Computed values

Calculations on In6WO12 (space group R-3) (under biaxial strain of -1.5% in the (11-20) plane) with PET-MAD-S 1.6 (machine-learned potential) yield a volume of 12.1 Å^3/atom. In experiments on unstrained In6WO12 (R-3), the volume is 12.19 Å³/atom (diffraction).
Calculations on Ca5N2SeS (space group Cm) with DFT-HSE06 yield an electron effective mass of 0.32 mₑ.
Calculations on PbZnSeTe (space group P3m1) with PET-OMAD-S (machine-learned potential) yield a volume of 31.6 Å^3/atom.
With HSE06@PBE, we obtain for In6GaAlN8 (space group P3m1) a calculated lowest direct bandgap of 1.275 eV.
With HSE06+D3, we obtain for Sb2Se2Te (space group R3m) (+2.25% shear strain between [11-20] and [1-100]) a calculated lowest direct bandgap of 0.637 eV, an E_strain of 1.267 meV per atom and a shearing stress (τ) of 0.721 GPa.
Calculations on LaScRu2O6 (space group R3) with DFT-r2SCAN yield a magnetization M of 0.20 μB per atom.
Calculations on LaFeNb2O7Cl (space group P4/mmm) with DFT-r2SCAN yield an E_form of -2.83 eV/atom.
With MACE-MPA-0 (machine-learned potential), we obtain for NpCuSbO (space group P4/nmm) an arithmetic mean of the Voigt and Reuss shear moduli of 30.01 GPa, an E_VRH of 80.39 GPa, an elastic stiffness coefficient c11 of 133.4 GPa, an elastic stiffness coefficient c12 of 67.37 GPa, an elastic stiffness coefficient c13 of 67.25 GPa and an elastic stiffness coefficient c33 of 93.83 GPa.
Calculations on Hf4BN3 (space group Pm-3m) with AM05 yield a volume of 11.9 Å^3/atom.
With DFT (LDA), we obtain for PtAgCuAl (space group Pmmm) an E_form of -0.39 eV/atom.
Calculations on Fe2AgGa3 (space group P4/mmm) with DFT-PBEsol yield an elastic stiffness coefficient c13 of 120.5 GPa, an elastic stiffness coefficient c33 of 160.8 GPa, an elastic stiffness coefficient c44 of 50.63 GPa, a maximum local spin moment of 0.431 μ_B, a Poisson's ratio ν_H in the Hill approximation of 0.337 and a polycrystalline longitudinal elastic wave velocity v_l of 4.901 km s⁻¹.
With rev-vdW-DF2, we obtain for VSeTe (space group P3m1) a ρ_calc of 6.399 g/cc, a mean nearest-neighbour distance of 2.582 Å, a lattice parameter a of 3.483 Å, a c of 19.09 Å and an average distance from the V site to its 6 nearest neighbors of 2.595 Å.
With DFT-r2SCAN, we obtain for GaAl5P5Sb (space group P3m1) (on the lattice of GaAl5P5As) an electronic density of states near the Fermi level (within about 0.4 eV) of 0.045 states/eV per atom.
With r²SCAN+rVV10, we obtain for TlH2N (space group P21/m) (under biaxial strain of +1.5% in the (001) plane, other dimensions fixed) a mean nearest-neighbour distance of 1.379 Å, a distance from nitrogen to the closest atom in its first coordination shell of 1.025 Å and a longest N–neighbour distance in the first coordination sphere of 1.025 Å.
With HSE03, we obtain for SrZnSn (space group P-6m2) (same cell size and shape as SrAgSn) an electronic density of states near the Fermi level (within about 0.2 eV) of 0.505 states/eV per atom.
With TM, we obtain for Pd3In7 (space group Im-3m) (under uniaxial strain of +2.4% in the [001] direction, other dimensions fixed) (remark: doubtful) an electronic density of states near the Fermi level (within about 0.4 eV) of 0.301 states/eV per atom.
With DFT-PBEsol, we obtain for BeCd5Te6 (space group P3m1) (under biaxial strain of -2.4% in the (11-20) plane) a calculated lowest direct bandgap of 0.926 eV.
With DFT-PBEsol, we obtain for SnMgS2 (space group R-3m) (at 1.5 GPa) a calculated lowest direct bandgap of 0.764 eV.
With DFT-PBEsol, we obtain for Mn2Rh3Ge (space group P-3m1) (under 6 GPa pressure) a ΔV/V_0 of -2.555 %.
Calculations on BaMoH6 (space group R-3m) with PBEsol+SOC yield a magnetization M of 0.28 μB per atom.
Calculations on W3MoS8 (space group P-6m2) with rev-vdW-DF2 yield a lattice parameter a of 3.169 Å, a c of 24.77 Å, a ρ_calc of 6.967 g/cc and a mean nearest-neighbour distance of 2.415 Å.
With PET-OMat-S (machine-learned potential), we obtain for Ag4WO5 (space group I4/m) (under biaxial strain of -2% in the (001) plane) a volume of 14.3 Å^3/atom.
With PET-OMat-S (machine-learned potential), we obtain for Cr2TiNbN4 (space group Cm) a bulk modulus B of 229 GPa.
Calculations on Ti2Cd3 (space group Fdd2) with DFT-r2SCAN yield a volume of 19.6 Å^3/atom.
Calculations on Zn5S3Se2 (space group R3m) (-0.75% uniaxial strain parallel to [0001]) with r²SCANh yield a calculated band-gap energy of 2.70 eV.
Calculations on MnNi5Cu2 (space group I4/mmm) (at 12 GPa) with DFT-PBEsol yield a ΔV/V_0 of -5.463 %.
With DFT-r2SCAN, we obtain for La8Pd2Se2S3O (space group C2/m) (under 4.5 GPa pressure) an electronic density of states near the Fermi level (within about 0.4 eV) of 0.563 states/eV per atom.
With DFT-PBEsol, we obtain for Al3B2Sb5 (space group I-4m2) a volume of 24.4 Å^3/atom.
Calculations on Mg2WN3 (space group C2/c) with rev-vdW-DF2 yield an electronic density of states near the Fermi level (within about 0.4 eV) of 0.146 states/eV per atom.
Calculations on rock-salt NaCl (space group Fm-3m) with DFT-PBEsol yield a calculated band-gap energy of 5.02 eV. Experiment gives it a band gap of 8.5 eV (NaCl structure, approximate value).
Calculations on Ba4Mg3Al (space group P4/mmm) with DFT-HSE06 yield an electronic density of states near the Fermi level (within about 0.2 eV) of 0.810 states/eV per atom.
Calculations on TaNb2Cr2N5 (space group Imm2) (under 10 GPa pressure) with DFT-PBEsol yield an electronic density of states near the Fermi level (within about 0.2 eV) of 0.485 states/eV per atom, a degree of spin polarisation around E_F of 14.66 % and a maximum local spin moment of 2.089 μ_B.